Calculated properties

[r2SCAN with spin–orbit coupling] Ag3AuSe2 [I4132]: E_g (r2SCAN+SOC) = 0.44 eV; vs expt.: band gap 0.9 eV (powder, diffuse reflectance)
[r2SCAN with spin–orbit coupling] BaBiAuSe3 [P21/m]: E_g (r2SCAN+SOC) = 0.25 eV